DFT results

Crystal  Symmetry  System  Functional  Remark  Calculated band gap [eV]  observed
rhombohedral As1 Hg1 Sb1(11-20) slab  R3m  5.8 Å thick  HSE06  doubtful  0.4  -
tetragonal As2 Ca1 Fe1 Ni1(100) slab  I-4m2  7.9 Å thick  HSE06  not the ground state  0.0  -
orthorhombic chromium antimony trisulfide  Pnma  -  HSE06  -  1.8  band gap = 0.9 eV (resistivity against temperature)
trigonal Ba1 Co1 O8 V2(10-10) slab  P-3  13.4 Å thick  HISS  -  3.1  -